{"formula": "AgZrNO", "sg": "P4/mmm", "xc": "DFT-PBEsol", "DOS within ~0.2 eV of E_F [states/eV per atom]": 0.226, "average electron speed at the Fermi level [10⁵ m/s]": 6.350}
{"formula": "gittinsite (CaZrSi2O7)", "xc": "DFT-r2SCAN", "V/N [Å^3/atom]": 12, "measured": "volume 12.38 Å³/atom (diffraction)"}